With mBEEF, we obtain for ordered ScOCl₀.₅I₀.₅ (space group P4mm) a cell volume per atom of 20.3 A^3/atom.

Calculations on Ni2CuIn4 (space group I4/mmm) with SevenNet-l3i5 (machine-learned potential) yield a cell volume per atom of 18.0 A^3/atom.

With mBEEF, we obtain for sodium lithium gold iodide (NaLi₂AuI₄) (space group I-42m) a cell volume per atom of 35.0 A^3/atom.

With r²SCAN, we obtain for ordered ScAl₀.₂₅Ga₀.₇₅ (space group Cm) (at 20 GPa) a cell volume per atom of 16.5 A^3/atom.

With MACE-MPA-0 (machine-learned potential), we obtain for TlRbTeSe₄ (space group Cm) a cell volume per atom of 33.0 A^3/atom.

With MACE-MPA-0 (machine-learned potential), we obtain for luzonite Cu₃AsS₄ (+3% uniaxial strain along [100]) a cell volume per atom of 18.7 A^3/atom. When unstrained Cu3AsS4 (Pmn21) is measured, the volume is 18.46 Å³/atom (diffraction).

With HSE, we obtain for ordered K₀.₅Na₀.₅RbSe (space group P4mm) a cell volume per atom of 37.2 A^3/atom.

With PET-OMat-S (machine-learned potential), we obtain for Ba2Mn4PbGe3 (space group Amm2) (remark: doubtful: it relaxed to a cell whose proportions differ from the given one's by over 8%) a cell volume per atom of 24.2 A^3/atom.